Calculated properties

LDA run on WC-type tantalum mononitride (11-20), 8.9 Å film finished: density of states within about 0.2 eV of the Fermi energy = 0.530 states/eV per atom
GGA-PBE run on Cu3Au-type MnNi3 finished: density of states within about 0.2 eV of the Fermi energy = 1.008 states/eV per atom, spin polarisation near the Fermi level = 0.69 %, largest atomic spin magnetic moment = 3.241 Bohr magnetons; vs measured: ordered moment = 3.5 μB (for Mn, roughly)
vdW-DF-C09 run on Ni2Cu3 [Immm], (001) surface, 18.6 Å film (remark: doubtful) finished: density of states within about 0.2 eV of the Fermi energy = 0.833 states/eV per atom
SCAN run on rock salt hafnium monocarbide [Fm-3m] finished: density of states within about 0.2 eV of the Fermi energy = 0.123 states/eV per atom
GGA-PBEsol run on Au-Al compound Au4Al [R-3m], (10-11)-oriented surface, 5.1 Å film (remark: doubtful) finished: density of states within about 0.2 eV of the Fermi energy = 0.270 states/eV per atom
GGA-PBEsol run on V2RuCoGe2 (vanadium ruthenium cobalt germanide) [Pmn2_1], (100)-oriented surface, 7.6 Å film finished: density of states within about 0.2 eV of the Fermi energy = 0.905 states/eV per atom
GGA-PBE run on VN (vanadium mononitride) [P6_3/mmc], (10-10)-oriented surface, 9.5 Å film finished: density of states within about 0.2 eV of the Fermi energy = 0.624 states/eV per atom
GGA-PBEsol run on orthorhombic platinum monosilicide (100), 13.9 Å film finished: density of states within about 0.2 eV of the Fermi energy = 0.297 states/eV per atom
GGA-PBEsol run on CdO [Fm-3m], (110) surface, 6.6 Å film finished: density of states within about 0.2 eV of the Fermi energy = 0.207 states/eV per atom
GGA-PBEsol run on TiS (titanium(II) sulfide) [P-6m2], (11-20)-oriented surface, 8.1 Å film finished: density of states within about 0.2 eV of the Fermi energy = 0.933 states/eV per atom
GGA-PBEsol run on WTiO4 (tungsten titanium oxide) [Cmmm] finished: density of states within about 0.2 eV of the Fermi energy = 0.584 states/eV per atom
r2SCAN+rVV10 run on HfTiVN3 (hafnium titanium vanadium nitride) [P3m1], (11-20)-oriented surface, 9.2 Å film (remark: doubtful) finished: density of states within about 0.2 eV of the Fermi energy = 0.461 states/eV per atom
SCAN run on Lu-Pd-In compound Lu2Pd2In [P4/mbm], (100)-oriented surface, 7.5 Å film (remark: doubtful) finished: density of states within about 0.2 eV of the Fermi energy = 0.542 states/eV per atom
WC run on InGaBi2 [P-4m2], (001) surface, 19.2 Å film (remark: doubtful) finished: density of states within about 0.2 eV of the Fermi energy = 0.272 states/eV per atom
PBE+D3(BJ) run on HfSeTe [P3m1], isolated sheet, 5 layers finished: density of states within about 0.2 eV of the Fermi energy = 0.212 states/eV per atom
GGA-PBE run on MoN (molybdenum mononitride) [P6_3/mmc], (10-10)-oriented surface, 12.3 Å film finished: density of states within about 0.2 eV of the Fermi energy = 0.524 states/eV per atom
GGA-PBE run on CdI2-type nickel ditelluride finished: density of states within about 0.2 eV of the Fermi energy = 0.562 states/eV per atom, avg. Fermi velocity vF = 5.629 10⁵ m/s
rSCAN run on Ge2SiC (11-20) [R3m], 7.1 Å film finished: density of states within about 0.2 eV of the Fermi energy = 0.170 states/eV per atom
r²SCAN run on fcc cobalt metal (110), 6.2 Å film finished: density of states within about 0.2 eV of the Fermi energy = 0.964 states/eV per atom, spin polarisation near the Fermi level = -71.19 %, largest atomic spin magnetic moment = 2.060 Bohr magnetons
LDA run on CaN2 (calcium pernitride), (100) thin film, about 9 Å thick, with Mg for the outermost Ca finished: density of states within about 0.2 eV of the Fermi energy = 0.525 states/eV per atom
GGA-PBEsol run on Rh-Al compound RhAl3 [Pm-3m], (111)-oriented surface, 17.7 Å film finished: density of states within about 0.2 eV of the Fermi energy = 0.279 states/eV per atom
PBEsol+D3 run on Ag3Sb (silver antimonide) [Pmmn] finished: density of states within about 0.2 eV of the Fermi energy = 0.252 states/eV per atom
r²SCAN run on NbSiAs (100) [P4/nmm], 8.8 Å film finished: density of states within about 0.2 eV of the Fermi energy = 0.446 states/eV per atom
GGA-PBE run on CdI2-type ferrous bromide, isolated sheet, 4 layers finished: density of states within about 0.2 eV of the Fermi energy = 1.056 states/eV per atom, spin polarisation near the Fermi level = -100 %, largest atomic spin magnetic moment = 3.363 Bohr magnetons